At the SevenNet-l3i5 (machine-learned potential) level, Li4TiS3O (Cmc21) (remark: without LO-TO splitting) shows a top optical phonon of 691 cm-1.
According to revTPSS, ordered Cd$_{0.5}$Hg$_{0.5}$Te (P$\bar{6}$m2, No. 187) (remark: doubtful) has a density of states within about 0.2 eV of the Fermi level of 0.181 states/eV per atom.
At the DFT-PBEsol level, alpha-AlLi$_3$H$_6$ (uniaxially strained by +1% along [0001]) shows a mean electron mass of 0.62 m_e.
At the revPBE level, titanium molybdenum nitride (TiMoN$_2$) (P$\bar{3}$m1, No. 164) shows a lowest optical phonon at the zone centre (negative if imaginary) of 218.1 cm⁻¹.
At the r2SCAN+rVV10 level, ordered Sn$_{0.25}$Si$_{0.75}$O$_2$ (C2, No. 5) shows a mean electron mass of 0.71 m_e.
At the rev-vdW-DF2 level, GaBPSb (R3m) shows a volume of 18.7 Å³/atom.
According to MACE-MPA-0 (machine-learned potential), indium gallium aluminum nitride (In$_2$GaAlN$_4$) (P3m1, No. 156) ((0001) biaxial strain, ε = -0.8%) has a volume of 13.4 Å³/atom.
According to DFT-PBEsol, Ru4GeSi3 (R3) (+1% biaxial strain in the (0001) plane) has an energy relative to the unstrained cell of 3.555 meV/atom and a mean in-plane stress, positive in tension of 4.245 GPa.
According to DFT-PBEsol, hcp Ni has a volume of 10.4 Å³/atom. As measured, Ni (Fm-3m) has a volume of 10.94 Å³/atom (diffraction).
According to PBE+D3(BJ), calcium bismuth tantalum oxide (Ca$_3$BiTaO$_7$) (I4mm, No. 107) has a lattice constant a of 3.861 Å, a lattice constant c of 26.02 Å, a density of 5.327 g/cm³, a mean distance to the nearest neighbour of 2.102 Å, a shortest distance from Ta to its first shell of neighbours of 1.926 Å and a longest distance from Ta to its first shell of neighbours of 2.079 Å.
At the DFT-PBEsol level, AuHgPbAs2 (Cm) (on the lattice of AuHgPbP2) shows a density of states within about 0.2 eV of the Fermi level of 0.341 states/eV per atom.
According to DFT-PBEsol, wurtzite GaN (P63mc) (at 10 GPa) has a density of 6.419 g/cm³, a mean distance to the nearest neighbour of 1.914 Å and a shortest distance from Ga to another atom of 1.914 Å. Experiment gives GaN (wurtzite, P63mc) at ambient pressure a density of 6.095 g/cm³ (300 K).
At the GFN1-xTB (tight binding) level, WMoS4 (Pm) (+0.5% biaxial strain in the (001) plane) shows a volume of 17.3 Å³/atom.
At the MACE-MPA-0 (machine-learned potential) level, AuAg8In2Sb (Amm2) shows a lowest optical phonon at the zone centre (negative if imaginary) of 34.85 cm⁻¹.
At the vdW-DF-C09 level, Fe5Si3 (P63/mcm) shows an energy of formation of -0.41 eV/atom. As measured, it has a formation enthalpy of -245 kJ/mol (298 K).
At the DFT-r2SCAN level, Rb2CsScF6 (I4/m) shows a volume of 20.5 Å³/atom.
At the DFT-PBE level, lithium hafnium tungsten oxide (Li$_2$HfWO$_6$) (R3, No. 146) (uniaxially strained by +3.6% along [0001]) (remark: doubtful: the result may have an error that comes from the set-up or the analysis) shows a mean electron mass of 1.13 m_e.
At the GFN1-xTB (tight binding) level, ordered Ge$_{0.5}$Si$_{2.5}$N$_4$ (I$\bar{4}$, No. 82) ((110) biaxial strain, ε = -1%) (remark: doubtful) shows a hole mass (harmonic mean over directions) of 2.548 m_e.
At the DFT-r2SCAN level, potassium zirconium molybdenum oxide (K$_2$ZrMoO$_6$) (P4/mmm, No. 123) (at p = 8 GPa) shows a computed band gap of 0.00 eV.
At the DFT-PBEsol level, the Eu-Ag-In compound Eu$_6$AgIn (P$\bar{6}$m2, No. 187) shows a density of 7.723 g/cm³, a mean distance to the nearest neighbour of 3.397 Å, a lattice constant a of 7.076 Å, a lattice constant c of 5.626 Å and a mean distance from the Ag site to its 12 nearest neighbours of 3.483 Å.
At the DFT-PBEsol level, ordered Zr$_{0.5}$Hf$_{0.5}$O$_2$ (R$\bar{3}$m, No. 166) (in the unit cell of ZrTiO$_4$) (remark: doubtful) shows an elastic constant C12 of 238.3 GPa.
According to DFT-PBE, the Ag-Ti compound Ag$_3$Ti$_5$ (Amm2, No. 38) (remark: doubtful) has a density of states within about 0.2 eV of the Fermi level of 1.030 states/eV per atom.
According to GFN1-xTB (tight binding), Ge$_3$C (P$\bar{4}$m2, No. 115) (uniaxially strained by -2% along [100]) has a volume of 18.1 Å³/atom.
At the DFT-PBEsol level, CSi2 (C2/m) (-2.4% biaxial strain in the (100) plane) shows a computed band gap of 0.00 eV.
According to PBE+D3(BJ), AuCuClI (Pmm2, No. 25) has a computed smallest direct gap of 0.200 eV.
At the DFT (LDA) level, a sheet of TiPtSe2Te2 (+1% uniaxial strain along a shortest lattice vector) (remark: doubtful) shows a work function of 4.54 eV.
According to HSE06@PBE, a two-dimensional (2D) nanosheet of ZrNBr (isotropic in-plane strain of +1%) has an electron affinity of 4.00 eV.
According to r2SCAN+D3(BJ), B$_4$N$_3$P (R$\bar{3}$m, No. 166) (+4.5% shear deformation between [1$\bar{1}$00] and [11$\bar{2}$0]) has a mean electron mass of 0.71 m_e.
According to DFT-PBEsol, TeMoO$_6$ (P4mm, No. 99) (in the unit cell of WMoO$_6$) (remark: without LO-TO splitting) has a top optical phonon of 964 cm-1.
According to revPBE, Zn$_3$Cd$_2$Se$_4$Te (Imm2, No. 44) (remark: doubtful) has a hole mass (harmonic mean over directions) of 0.209 m_e.
At the DFT (LDA) level, the Li-Ca-Bi compound LiCaBi (F$\bar{4}$3m, No. 216) shows a lowest optical phonon at the zone centre (negative if imaginary) of 176.8 cm⁻¹.
At the DFT-r2SCAN level, ZrHfPbBaO$_6$ (Pmmm, No. 47) (uniaxially strained by -1% along [010]) (remark: doubtful) shows a hole mass (harmonic mean over directions) of 0.581 m_e.